| crystal | symmetry | method | result | measured |
|---|---|---|---|---|
| Ca2MnO3 | C2/c | PBEsol+DMFT at 600 K, paramagnetic | maximum instantaneous local moment along a single axis (DMFT) 4.87 μ_B; maximum persistent local magnetic moment along one axis in the paramagnetic state (DMFT) 4.9 μ_B; DMFT band gap in the paramagnetic phase 4.6 eV | - |
| spiroffite (Mn2Te3O8) | - | PBEsol+DMFT at 600 K, paramagnetic | maximum instantaneous local moment along a single axis (DMFT) 4.87 μ_B; maximum persistent local magnetic moment along one axis in the paramagnetic state (DMFT) 4.9 μ_B; DMFT band gap in the paramagnetic phase 3.5 eV | - |
| Ni3TeO6 | R3 | PBEsol+DMFT at 600 K, paramagnetic | maximum instantaneous local moment along a single axis (DMFT) 1.92 μ_B; maximum persistent local magnetic moment along one axis in the paramagnetic state (DMFT) 1.9 μ_B; DMFT band gap in the paramagnetic phase 2.8 eV | optical gap = 2.6 eV (roughly, the onset of strong interband transitions, at 4.2 and 300 K, from optical transmittance, on a single crystal) |
| Rb2CrO3 | Pbcn | PBEsol+DMFT at 600 K, paramagnetic | maximum instantaneous local moment along a single axis (DMFT) 2.32 μ_B; maximum persistent local magnetic moment along one axis in the paramagnetic state (DMFT) 2.0 μ_B; DMFT band gap in the paramagnetic phase 1.0 eV | - |
| Cu3(TeO3)2Br2 | C2/m | PBEsol+DMFT at 600 K, paramagnetic | maximum instantaneous local moment along a single axis (DMFT) 0.95 μ_B; long-time μ_loc (DMFT) 0.9 μ_B | - |
| d-type potassium copper fluoride | - | PBEsol+DMFT at 600 K, paramagnetic | maximum instantaneous local moment along a single axis (DMFT) 0.98 μ_B; maximum persistent local magnetic moment along one axis in the paramagnetic state (DMFT) 1.0 μ_B | - |
| FeTiTaO6 | P4_2nm | PBEsol+DMFT at 600 K, paramagnetic | maximum instantaneous local moment along a single axis (DMFT) 4.71 μ_B; maximum persistent local magnetic moment along one axis in the paramagnetic state (DMFT) 4.7 μ_B; DMFT band gap in the paramagnetic phase 2.3 eV | - |
| Cs2CrSnCl6 | C2/c | PBEsol+DMFT at 600 K, paramagnetic | maximum instantaneous local moment along a single axis (DMFT) 3.99 μ_B; maximum persistent local magnetic moment along one axis in the paramagnetic state (DMFT) 3.9 μ_B | - |
| Na2FeO3 | P-1 | PBEsol+DMFT at 600 K, paramagnetic | maximum instantaneous local moment along a single axis (DMFT) 3.98 μ_B; maximum persistent local magnetic moment along one axis in the paramagnetic state (DMFT) 3.9 μ_B; DMFT band gap in the paramagnetic phase 0.8 eV | - |
| TiMoBr2Cl4 | P2/c | PBEsol+DMFT at 600 K, paramagnetic | maximum instantaneous local moment along a single axis (DMFT) 3.03 μ_B; maximum persistent local magnetic moment along one axis in the paramagnetic state (DMFT) 2.8 μ_B; DMFT band gap in the paramagnetic phase 0.9 eV | - |
| PbMnO(BO3) | Pnma | PBEsol+DMFT at 600 K, paramagnetic | maximum instantaneous local moment along a single axis (DMFT) 3.98 μ_B; maximum persistent local magnetic moment along one axis in the paramagnetic state (DMFT) 3.9 μ_B; DMFT band gap in the paramagnetic phase 2.1 eV | - |
| LaCrSbO6 | P2/c | PBEsol+DMFT at 600 K, paramagnetic | maximum instantaneous local moment along a single axis (DMFT) 2.34 μ_B; maximum persistent local magnetic moment along one axis in the paramagnetic state (DMFT) 2.0 μ_B | - |